How well do first-principles methods describe AuCu3-type HoGa3?

### Volume
| source | value | notes |
|---|---|---|
| DFT-r2SCAN | 18.74 Å³/atom | calculated |
| DFT-HSE06 | 18.96 Å³/atom | calculated |
| lab | 18.87 Å³/atom | diffraction |
| lab | 18.99 Å³/atom | diffraction |